Crystal  Space group  Case  Theory  Remark  Calculated band gap [eV]  experiment
SbCoF6  R-3  -  DFT (PBEsol)  -  0.00  -
3R-AgInO2  -  +1.6% biaxial strain in the (11-20) plane, other dimensions held  r2SCAN-L  -  0.44  unstrained AgInO2 (R-3m): band gap = 2.0 eV
triclinic AgZn3InS5  P1  at 2 GPa  DSH  -  3.07  -
tetragonal CsCuC2  P4/mmm  -  HSE06 hybrid DFT  -  2.92  -
LaAuZn2Sn  Imm2  -  DFT (PBEsol)  -  0.00  -
tetragonal TiCo3Ga4  P4/mmm  on the lattice of MnCo3Ga4  HISS  -  0.00  -
orthorhombic MgZnSe2  Pmc2_1  -  r2SCAN+D3(BJ)-ATM  -  2.56  -
tetragonal CdHgZn2Se4  P-42m  -  AM05  -  0.30  -
double perovskite Sr2AlTaO6  -  +2% biaxial strain in the (110) plane  rSCAN  -  3.97  -
LaRu2SiAs  I4mm  at 2 GPa  HSE06 hybrid DFT  -  0.00  -
monoclinic SbSCl  C2/m  -  DFT-LDA  -  1.14  -
hexagonal MoWSe4  P-6m2  -  rVV10  -  0.83  Mo0.5W0.5Se2 (monolayer, P63/mmc): optical gap = 1.57 eV (monolayer, 300 K, photoluminescence)
trigonal ScInN2  P3m1  -  LAK  -  1.96  -
monoclinic Ba2CdB2O6  C2/m  -  HSE06 hybrid DFT  -  4.99  -
Pb5C4Ge  I-4m2  -  HSE06 hybrid DFT  -  0.00  -
Nb2PdSi2  Immm  +1.5% uniaxial strain along [100], other dimensions held  HSE12s  -  0.00  -
TaIrGe  F-43m  -  HSE06 hybrid DFT  -  1.65  band gap = 1.64 eV (cubic half-Heusler (LiAlSi-type), ceramic, 300 K, UV-vis diffuse reflectance)
orthorhombic CaMgHgF6  Imm2  -  HSE06 hybrid DFT  -  4.95  -
L12 VIr3  -  -  r2SCAN-L  -  0.00  -
tetragonal Hf3ZrV4Ge4  I4mm  -  HSE12  -  0.00  -
rhombohedral Sn4S7Se  R3m  at 6 GPa  r2SCAN meta-GGA  -  1.08  -
Ag2Hf2NbPO10  C2  -  HSE06 hybrid DFT  -  4.17  -
tetragonal Ga2BAs3  I-4m2  -1.5% biaxial strain in the (001) plane  MS-PBEl  -  0.87  -
tetragonal Mg2Sc2Ni  I4/mmm  -2% biaxial strain in the (001) plane  OFR2  -  0.00  -
trigonal Y2CN2O2  P-3m1  -  HSE06 hybrid DFT  -  5.22  -
tetragonal CuMnAs  P4/nmm  -  HSE06 hybrid DFT  not the ground state; doubtful: it relaxed to a cell whose proportions differ from the given one's by over 8%  0.00  -
orthorhombic Ca2VO3  Immm  +1.6% uniaxial strain along [010], other dimensions held  PBEsol+DMFT  -  3.29  -
Na3As-type K3As  P63/mmc  -  BEEF-vdW  doubtful: the gap is so narrow that the bands may be crossed or inverted  0.06  -
RbCa3ZnPAs2  Pmm2  -  HSE06 hybrid DFT  -  0.82  -
NiAs-type BaO  P6_3/mmc  -  GLLB-SC  -  5.36  BaO (rocksalt, Fm-3m): band gap = 4.0 eV
monoclinic YScCu4  C2/m  -  HSE06 hybrid DFT  -  0.00  -
GaIn3As4  P2/m  at 3 GPa  DFT (PBEsol)  -  0.00  In0.75Ga0.25As (alloy, F-43m) at ambient pressure: band gap = 0.57 eV (12 K, band-to-band photoluminescence peak)